Simulation summary

Q: What does hybrid DFT (HSE06) give for Al incorporated on the Zn sublattice (Al_{Zn}) in BaZnIn3 intermetallic (space group I4mm) (1 of 5 replaced)?
A: The D(E) averaged from about 0.4 eV below to about 0.4 eV above EF is 0.282 states/eV per atom.

Task: estimate the HSE12 result for ScCuIn intermetallic (space group P63/mmc).
Answer: D(E) averaged from about 0.4 eV below to about 0.4 eV above EF 0.454 states/eV per atom

Q: What does DFT-PBEsol give for ordered Sn0.125Ge0.875 (space group Imm2)?
A: The D(E) averaged from about 0.4 eV below to about 0.4 eV above EF is 0.085 states/eV per atom.

Task: estimate the r2SCAN+rVV10 result for Cr incorporated on the Si sublattice (Cr_{Si}) (9-fold site) in pentaniobium trisilicide (space group Fmmm) (1 of 12 replaced).
Answer: D(E) averaged from about 0.4 eV below to about 0.4 eV above EF 0.462 states/eV per atom

Q: What does r2SCAN+rVV10 give for a neutral vacancy on the Ni sublattice (V_{Ni}) in magnesium rhodium nickel boride Mg2Rh5NiB2 (space group P4/mbm) (40-site supercell)?
A: The D(E) averaged from about 0.4 eV below to about 0.4 eV above EF is 0.516 states/eV per atom, the spin polarisation in the vicinity of the Fermi level is -18.02 % and the maximum local spin moment is 1.034 μB.

Task: estimate the r2SCAN-L result for a neutral Ta-on-Zr antisite (Ta_{Zr}) in ZrTa2 intermetallic (space group Fd-3m) (24-site supercell).
Answer: D(E) averaged from about 0.4 eV below to about 0.4 eV above EF 1.813 states/eV per atom

Task: estimate the DFT (LDA) result for Li incorporated on the Cu sublattice (Li_{Cu}) in zirconium copper gallium germanide ZrCuGaGe (space group P4/nmm) (1 of 8 replaced).
Answer: D(E) averaged from about 0.4 eV below to about 0.4 eV above EF 0.496 states/eV per atom

Q: What does r2SCAN+SOC give for Nb4Sn3 intermetallic (space group I4/mmm)?
A: The D(E) averaged from about 0.4 eV below to about 0.4 eV above EF is 0.546 states/eV per atom.

Q: What does AM05+SOC give for the calcium iridium indium germanide Ca2Ir4InGe3 (space group P-4m2)?
A: The D(E) averaged from about 0.4 eV below to about 0.4 eV above EF is 0.439 states/eV per atom.

Task: estimate the HSE12s result for a neutral vacancy on the Nb sublattice (V_{Nb}) (site 2 of 3) in ordered Ta0.375Nb0.625 (space group P4/mmm) (32-site supercell).
Answer: D(E) averaged from about 0.4 eV below to about 0.4 eV above EF 1.165 states/eV per atom

Task: estimate the DFT (LDA) result for ordered Zr0.75Ti0.25Te2 (space group C2/m).
Answer: D(E) averaged from about 0.4 eV below to about 0.4 eV above EF 0.381 states/eV per atom

Q: What does hybrid DFT (HSE06) give for In incorporated on the Sn sublattice (In_{Sn}) in La8CuSn2 intermetallic (space group P-1) (1 of 6 replaced)?
A: The D(E) averaged from about 0.4 eV below to about 0.4 eV above EF is 0.818 states/eV per atom.

Task: estimate the DFT (r2SCAN) result for a substitutional Co impurity (Co_{Cr}) in bcc chromium metal (x_Co = 3.12%) (remark: doubtful).
Answer: D(E) averaged from about 0.4 eV below to about 0.4 eV above EF 0.241 states/eV per atom, spin polarisation in the vicinity of the Fermi level 45.43 %, total magnetization of the cell 3.828 μB and maximum local spin moment 2.770 μB

Task: estimate the hybrid DFT (HSE06) result for Mg4La2PtLi intermetallic (space group Pm).
Answer: D(E) averaged from about 0.4 eV below to about 0.4 eV above EF 0.507 states/eV per atom

Q: What does DFT (r2SCAN) give for L21 TiCo2Al?
A: The D(E) averaged from about 0.4 eV below to about 0.4 eV above EF is 0.351 states/eV per atom, the spin polarisation in the vicinity of the Fermi level is 83.91 % and the maximum local spin moment is 0.816 μB.
Experimentally, it has an ordered moment of 0.35 μB (for Co).

Q: What does DFT-PBEsol give for Mn incorporated on the Cu sublattice (Mn_{Cu}) in Ni2CuAl3 intermetallic (space group P4/mmm) (1 of 4 replaced)?
A: The D(E) averaged from about 0.4 eV below to about 0.4 eV above EF is 0.419 states/eV per atom, the spin polarisation in the vicinity of the Fermi level is -3.01 % and the maximum local spin moment is 1.443 μB.